Computed values

Within DFT-PBE, CN<sub>3</sub>TaW<sub>3</sub> [P3m1] is found to have an electronic DOS in a window of about ±0.4 eV centered on the Fermi energy of 0.289 states/eV per atom.
Ag substituting for Zn (3-fold site) in Zn2SnSiO6 [R3] (1 in 8) was studied in DFT-r2SCAN, where its unit-cell parameter a equals 5.087 Å, its unit-cell edge length c equals 13.87 Å, its mean dopant-site bond length (CN = 3) equals 2.152 Å and its lattice volume change on a per-atom basis equals 2.262 %.
Experiment gives the (110) surface of CdTe (F-43m) an ionisation energy of 5.78 eV ((110) face). The (110) facet of CdTe (4.6 Å film) was studied in HSE06@PBE, where its valence band maximum below the vacuum level equals 5.76 eV.
InB5N6 [P31m] was studied in PET-MAD-S 1.6 (machine-learned potential), where its mean atomic volume equals 7.1 Å³ per atom.
Within DFT-PBEsol, GaAl3As3Sb [Cm] is found to have a calculated min. direct gap of 1.036 eV.
As measured, bulk CdCl2 (R-3m) has a band gap of 6.4 eV (single crystal, near-normal-incidence reflectance). Within HSE06@PBE, a sheet of CdCl2 [R-3m] (3 layers) is found to have a calculated band gap of 4.94 eV.
Neutral antisite silicon on the carbon sublattice in CGe<sub>2</sub>Si<sub>3</sub> [P3m1] (24-atom cell, from the pure elements) was studied in DFT-PBEsol, where its formation enthalpy equals -1.96 eV.
Within MACE-MPA-0 (machine-learned potential), PrYH6 [P4/mmm] is found to have a mean atomic volume of 9.5 Å³ per atom.
The (111) facet of Cu<sub>2</sub>Ni [Fm-3m] (12.7 Å film) was studied in SevenNet-l3i5 (machine-learned potential), where its surface energy per unit area equals 1.07 J/m^2.
Neutral antisite palladium on the magnesium sublattice in CsCl-type MgPd (32-atom cell, Mg-rich) was studied in MACE-MPA-0 (machine-learned potential), where its formation enthalpy equals 2.31 eV.
P substituting for Se (13-fold site) in La4Se3O4 [Amm2] (1 in 9) was studied in DFT-PBEsol (remark: doubtful), where its net magnetic moment of the simulation cell (spin only) equals 0.333 μB and its maximum spin magnetic moment on a single atom equals 0.060 μB.
Within DFT-r2SCAN, a neutral vacancy on the strontium sublattice in CeO<sub>3</sub>Sr [P3m1] (under -1.5% of biaxial strain in the (0001) plane (on the ordered crystal's own axes), 45-atom cell) is found to have a net magnetic moment of the simulation cell (spin only) of 2 μB and a maximum spin magnetic moment on a single atom of 0.492 μB.
Within SCAN, Al<sub>4</sub>CoNiRu<sub>2</sub> [R-3m] is found to have an electronic DOS in a window of about ±0.4 eV centered on the Fermi energy of 0.220 states/eV per atom.
Within B3LYP, a neutral vacancy on the titanium sublattice (site 1 of 5) in La<sub>4</sub>O<sub>24</sub>Te<sub>3</sub>Ti<sub>5</sub> [P1] (36-atom cell) is found to have a calculated widest band gap in the vicinity of the Fermi level of 1.484 eV, a calculated energy gap between occupied and unoccupied states of 0.926 eV, a net magnetic moment of the simulation cell (spin only) of 2 μB and a maximum spin magnetic moment on a single atom of 0.739 μB.
A freestanding sheet of CdCl<sub>4</sub>Mg [C2/m] (2 layers) was studied in PBE+D3(BJ), where its cleavage energy E<sub>cl</sub> equals 0.20 J/m^2.
AlCuNi [P3m1] was studied in DFT-PBE, where its electronic DOS in a window of about ±0.2 eV centered on the Fermi energy equals 0.546 states/eV per atom and its mean Fermi speed equals 4.822 10⁵ m/s.
Within DFT-PBE, a freestanding sheet of OSn is found to have a unit-cell parameter a of 3.849 Å and a thickness between the outermost atoms of 2.359 Å.
Within revTPSS, a freestanding sheet of HfS<sub>4</sub>Zr [C2/m] (2 layers) is found to have a valence band maximum below the vacuum level of 6.41 eV.
Within WC, a neutral vacancy on the barium sublattice in Ba<sub>2</sub>O<sub>6</sub>TiZr [Fm-3m] (40-atom cell) (remark: doubtful) is found to have a net magnetic moment of the simulation cell (spin only) of 0.475 μB and a maximum spin magnetic moment on a single atom of 0.015 μB.
The (100) facet of Ge<sub>2</sub>LaNi<sub>2</sub> [I4/mmm] (6.2 Å film) was studied in DFT (LDA) (remark: doubtful: it includes the strain energy of another functional's geometry), where its surface energy per unit area equals 1.59 J/m^2.
Within DFT-PBEsol, the (111) facet of antifluorite K<sub>2</sub>S (17.0 Å film) is found to have a surface energy per unit area of 0.19 J/m^2.
A neutral vacancy on the titanium sublattice (site 1 of 3) in O<sub>8</sub>Ti<sub>3</sub>Zr [P2] (24-atom cell, from the pure elements) was studied in MACE-MPA-0 (machine-learned potential), where its formation enthalpy equals 14.70 eV.
Within DFT-PBE, titanium-site tin in N<sub>3</sub>Ti<sub>2</sub>Zr [I4/mmm] (1 in 10) is found to have a unit-cell parameter a of 3.137 Å, a unit-cell edge length c of 13.23 Å, a mean dopant-site bond length (CN = 6) of 2.233 Å and a lattice volume change on a per-atom basis of 2.397 %.
The (111) facet of isoferroplatinum (FePt<sub>3</sub>) (8.9 Å film) was studied in DFT-PBEsol (remark: not the ground state), where its surface energy per unit area equals 1.89 J/m^2.